{"compound": "rutile-type SiO2", "system": "(001) surface, 4.0 Å film", "method": "PBE", "surface energy γ [J m⁻²]": 2.83, "measured": "SiO2 (amorphous): mean surface energy = 0.27 J/m² (surface enthalpy)"}
{"compound": "Ga4AlP5", "space_group": "R3m", "method": "revPBE", "theoretical minimum direct energy gap [eV]": 2.022}
{"compound": "L12 Pd3Pt", "method": "r²SCAN", "theoretical band gap E_g [eV]": 0.00}
{"compound": "MgZn5O6", "space_group": "R3", "system": "gallium on the zinc site (Ga_{Zn}) (site 2 of 3), 1 in 10", "method": "PBE", "theoretical largest energy gap near the Fermi level [eV]": 0.871, "theoretical gap between the highest occupied and lowest unoccupied levels [eV]": 0.000}
{"compound": "AlB2N3", "space_group": "Imm2", "system": "(100) surface, 4.1 Å film", "method": "PBE", "E_vac − E_CBM [eV]": 4.26}
{"compound": "CoNiSi", "space_group": "Pmn21", "system": "(100) surface, 7.4 Å film", "method": "PBE", "theoretical band gap E_g [eV]": 0.00}
{"compound": "Al2CS", "space_group": "R3m", "method": "r²SCAN", "E_f [eV per atom]": -0.62}
{"compound": "Fe6Sn3Si2Ge", "space_group": "P-6m2", "method": "PET-OMat-S (machine-learned potential)", "arithmetic mean of the Voigt and Reuss shear moduli [GPa]": 61.35, "isotropic Young's modulus in the Voigt–Reuss–Hill (VRH) scheme [GPa]": 156.3, "elastic modulus C11 [GPa]": 201.4, "elastic modulus C12 [GPa]": 80.74, "elastic modulus C13 [GPa]": 58.12, "elastic modulus C33 [GPa]": 238.8}
{"compound": "ScTaO4", "space_group": "I-4m2", "method": "LDA", "E_f [eV per atom]": -3.58}
{"compound": "MgZr", "space_group": "R-3m", "system": "(11-20) surface, 10.6 Å film", "method": "r²SCAN", "surface energy γ [J m⁻²]": 1.43}
{"compound": "In4TeSe2S", "space_group": "P3m1", "system": "Sb substituting for Se (site 2 of 2), 1 in 8", "method": "PBE+D3", "theoretical gap between the highest occupied and lowest unoccupied levels [eV]": 0.000}
{"compound": "VTaNbC3", "space_group": "P3m1", "system": "neutral carbon interstitial (C_{i}), 24-atom cell, from the pure elements", "method": "PBE", "remark": "doubtful: it includes the strain energy of another functional's geometry", "E_f [eV]": 5.24}
{"compound": "SnSi3C4", "space_group": "P3m1", "system": "(11-20) surface, 8.0 Å film", "method": "HSE06@PBE", "theoretical band gap E_g [eV]": 1.04}
{"compound": "PdNiGeSi", "space_group": "Pmc2_1", "system": "(010) surface, 17.8 Å film", "method": "PBEsol", "electron work function [eV]": 4.33}
{"compound": "Lu4S5O", "space_group": "C2", "method": "PBEsol", "static ε_r": 18.7}
{"compound": "L-SbOF", "space_group": "Pnma", "system": "neutral Sb vacancy, 24-atom cell, from the pure elements", "method": "PBE+D3(BJ)", "E_f [eV]": 5.49}
{"compound": "C16 Zr2Ni", "space_group": "I4/mcm", "system": "gold on the nickel site (Au_{Ni}), 1 in 8", "method": "PBEsol", "DOS within ~0.4 eV of E_F [states/eV per atom]": 1.206}
{"compound": "InB2Al3N6", "space_group": "P1", "method": "PBE", "volumetric mass density [g/cm³]": 4.069, "average nearest-neighbor distance [Å]": 1.687, "a-axis length [Å]": 3.216, "unit-cell parameter b [Å]": 4.737, "c lattice constant [Å]": 8.176, "average distance from B to its 4 nearest neighbors [Å]": 1.777}
{"compound": "Ga2PAs", "space_group": "Pmn2_1", "system": "(100) surface, 5.9 Å film", "method": "PBE", "E_vac − E_CBM [eV]": 4.47}
{"compound": "ferroelectric LiNbO3", "space_group": "R3c", "system": "neutral O interstitial, 40-atom cell, from the pure elements", "method": "PBEsol", "remark": "doubtful: it includes the strain energy of another functional's geometry", "E_f [eV]": 1.35}
{"compound": "Bi3SbTe6", "space_group": "Pm", "system": "atomically thin sheet, 1 layer", "method": "r²SCAN+D3(BJ)", "cleaving energy [J m⁻²]": 0.32}
{"compound": "L12 YPt3", "system": "nickel on the platinum site (Ni_{Pt}), 1 in 24", "method": "r²SCAN", "remark": "doubtful: it includes the strain energy of another functional's geometry", "substitution energy E_sub [eV]": 1.01}
{"compound": "GaCo", "system": "film, in (110) orientation,, about 12 Å thick", "method": "PBE", "electron work function [eV]": 4.82}
{"compound": "MgZnO2", "space_group": "P3m1", "system": "(11-20) surface, 8.2 Å film", "method": "HSE06@PBE", "theoretical minimum direct energy gap [eV]": 3.910, "measured": "MgZnO2 (alloy, P63mc): band gap = 4.5 eV (film)"}